Computed values

Within DFT-r2SCAN, a neutral O vacancy defect in TiNbSbO6 (#2) is found to have a total magnetic moment difference (cell with one vacancy minus perfect cell) of 0.00 μB.
the (010) orthorhombic perovskite SrZrO3 surface (#62) was studied in HSE06, as a correction to r²SCAN (remark: from the mean of two faces 1.6 eV apart; about 1.6 eV more on a face of like energy), where its E_vac − E_VBM (HSE06) equals 5.85 eV and its EA (HSE06) equals 0.54 eV.
black P was studied in derived from HSE06, and from the study of doping limits (r²SCAN+rVV10, against HSE06's band edges), where its Fermi energy range ΔEF between the two doping limits equals 2.82 eV.
Within r²SCAN+rVV10, thiourea (CH4N2S) (Pnma) is found to have a bulk modulus of 12 GPa. As measured, it has a bulk modulus of 7.68 GPa (at 273 K, from ultrasonic elastic constants, on a single crystal).
Within DFT-r2SCAN, K2C2 (#142) is found to have a ρ of 1.62 g/cm3, an E_compound − E_competing phases of 166 meV/atom and an E_coh per atom of 4.10 eV/atom. Experiment gives it a density of 1.62 g/cm³ (X-ray).
WFe3Al2 (#65) was studied in DFT-r2SCAN, where its atomic volume equals 12.1 Å³/atom.
La4As3 (#220) was studied in DFT-PBEsol, where its ρ equals 6.92 g/cm3, its E_compound − E_competing phases equals -29 meV/atom and its total DOS at the Fermi energy equals 1.02 per eV per atom.
Within r²SCANh, Be7PbSn8As16 (#82) is found to have a ΔEf of -0.17 eV/atom.